compound	symmetry	system	theory	result	experiment
Li2IrSi3	P63/mmc	-	r²SCAN	density 5.70 g/cm³; cohesive energy 4.56 eV/atom; states at Fermi level 0.24 per eV per atom	-
VO₂(R)	-	-	GGA-PBE	net magnetic moment 0.3 μB/atom	-
Mn₃B₁₀	P2/m, monoclinic	double counting: fixed, kelvin: 600	PBEsol+DMFT at 600 K with a fixed double counting	magnetic ions' share of the states at the poorer edge of the gap by DMFT, taken as 0 if there is no gap or a wide band sets it 0.0 %; mean lasting moment of the Mn atoms by DMFT 0.3 μB	-
RbBS₂	R-3c, rhombohedral	-	r²SCAN	volume 28 Å³/atom	volume = 26.48 Å³/atom (diffraction)